HSE06+SOC run on Zn3Al2Te6 (R3), electrons finished: Seebeck coefficient α for a doping density of 1e+18/cm³ at 900 K = -748 μV K⁻¹, Seebeck coefficient α for a doping density of 1e+19/cm³ at 900 K = -549 μV K⁻¹, Seebeck coefficient α for a doping density of 1e+20/cm³ at 900 K = -351 μV K⁻¹, Seebeck coefficient α for a doping density of 1e+21/cm³ at 900 K = -156 μV K⁻¹
r2SCAN run on norbergite (Mg3SiO4F2) finished: electron Fröhlich coupling constant = 2.25, electron polaron stabilization energy = 183 meV, effective mass of the electron polaron = 0.71 mₑ, hole Fröhlich coupling constant = 6.26, averaged LO-phonon energy E_LO = 79 meV
r²SCAN+rVV10 and r²SCAN run on orthorhombic SrTeSe2 (Pmn2_1) finished: elastic tensor component C11 = 58.0 GPa, elastic tensor component C12 = 15.5 GPa, elastic tensor component C13 = 30.9 GPa, elastic tensor component C22 = 36.6 GPa, elastic tensor component C23 = 19.7 GPa, elastic tensor component C33 = 39.5 GPa
r²SCAN+rVV10 run on monoclinic SnBa2Te2S2 (P2_1/m), absolute temperature 300 K finished: κ_lat (a axis) = 0.71 W/m·K, κ_L,b = 0.78 W/m·K, c-axis lattice thermal conductivity = 0.78 W/m·K
r2SCAN run on hexagonal La3BeCrS7 (lanthanum beryllium chromium sulfide) (P6_3), absolute temperature 600 K finished: κ_L = 1.3 W/m·K, isotopically pure lattice thermal conductivity = 1.3 W/m·K, phonon thermal conductivity for a grain size of 100 nm = 1.1 W/m·K, thermal diffusivity of the lattice = 0.74 mm²/s, ρc_v = 1.80 MJ/(m³ K), heat-capacity-weighted phonon–phonon linewidth in per cent of frequency = 3.6
r²SCAN+SOC run on hexagonal intermetallic TbCuPb (P6_3mc) (remark: The undoped crystal's own electrons and holes change the coefficient by 10 μV/K or more up to 10²⁰ per cm³ at 300 K, up to 10²⁰ at 600 K and up to 10²¹ at 900 K, and the second set's often at heavier doping and lower temperature too. Those values, of which some even have their sign reversed, hang on the overlap, and on giving electrons and holes the same relaxation time. r2SCAN can close a real gap. In the DFT code and without spin-orbit coupling, HSE06 gives these bands no gap) finished: undoped thermopower S at 300 K with relaxation time inversely proportional to the DOS = 9 μV K⁻¹, undoped thermopower S at 600 K with relaxation time inversely proportional to the DOS = 24 μV K⁻¹, undoped thermopower S at 900 K with relaxation time inversely proportional to the DOS = 28 μV K⁻¹
r²SCAN+rVV10 run on orthorhombic SnBa2Se3F2 (Pnma) finished: atomic volume = 25.3 Å^3/atom; vs experiment: volume 25.42 Å³/atom (diffraction)
HSE06+SOC run on rhombohedral SrBi2O4 (strontium bismuth oxide) (R-3m), valence-band holes finished: Seebeck coefficient α for a doping density of 1e+18/cm³ at 600 K = 693 μV K⁻¹, Seebeck coefficient α for a doping density of 1e+19/cm³ at 600 K = 495 μV K⁻¹, Seebeck coefficient α for a doping density of 1e+20/cm³ at 600 K = 298 μV K⁻¹, Seebeck coefficient α for a doping density of 1e+21/cm³ at 600 K = 121 μV K⁻¹
r2SCAN run on CaLaGa3S7 (P21) finished: largest electro-optic tensor element r_ij = 1.76 pm/V, maximum electro-optic figure of merit n³r = 21.5 pm/V, max. EO figure of merit n³r/ε_r (ε_r parallel to the field) = 1.59 pm/V
r²SCAN+rVV10 run on BaSnS2 (P21/c), at 300 K finished: phonon thermal conductivity in the a direction inside one 100 nm grain = 1.3 W/m·K, grain-interior phonon thermal conductivity parallel to b at 100 nm grain size = 0.65 W/m·K, single-grain lattice thermal conductivity κ_l (c axis, 100 nm grain) = 1.2 W/m·K
HSE06+SOC run on tetragonal AuBaTeF (P4/nmm) finished: undoped thermopower S at 900 K with relaxation time inversely proportional to the DOS = -455 μV K⁻¹
r²SCAN+SOC run on LiBa2GaS4 (P21/m), holes finished: Seebeck coefficient α for a doping density of 1e+18/cm³ at 300 K = 546 μV K⁻¹, Seebeck coefficient α for a doping density of 1e+19/cm³ at 300 K = 350 μV K⁻¹, Seebeck coefficient α for a doping density of 1e+20/cm³ at 300 K = 168 μV K⁻¹, Seebeck coefficient α for a doping density of 1e+21/cm³ at 300 K = 38 μV K⁻¹